{"formula": "YRb₂CsI₆", "sg": "No. 146", "xc": "rev-vdW-DF2", "remark": "doubtful", "harmonic mean of the directional hole effective masses [mₑ]": 1.121}
{"formula": "FeInLa₂O₆", "sg": "No. 148", "xc": "HISS", "remark": "not the ground state; doubtful", "harmonic mean of the directional hole effective masses [mₑ]": 0.899}
{"formula": "W₂ZrSi₂", "sg": "No. 127", "xc": "PET-OMAD-S (machine-learned potential)", "remark": "without LO-TO splitting", "highest optical phonon frequency at Γ [cm-1]": 449}
{"formula": "Zn₂Co₃Ta", "sg": "No. 123", "xc": "r2SCAN meta-GGA", "remark": "doubtful; without LO-TO splitting", "highest optical phonon frequency at Γ [cm-1]": 229}
{"formula": "LaAlSeS", "sg": "Pm", "xc": "mTASK", "effective mass of electrons [mₑ]": 0.50}
{"formula": "PtTeCl₂", "sg": "No. 2", "xc": "rVV10", "lattice parameter a [Å]": 4.020, "unit cell dimension b [Å]": 6.855, "lattice constant c [Å]": 7.646, "ρ_calc [g/cm3]": 6.552, "average nearest-neighbor distance [Å]": 2.536, "average distance from Cl to the nearest atom [Å]": 2.536}
{"formula": "ZnSrBa₂", "sg": "No. 99", "xc": "PBEsol+D3(BJ)+SOC", "calculated band gap Eg [eV]": 0.0}
{"formula": "GaCl₃", "sg": "No. 2", "observed": "GaCl3 (C2/m): volume = 29.31 Å³/atom (diffraction)", "xc": "rVV10", "volume [Å^3/atom]": 28}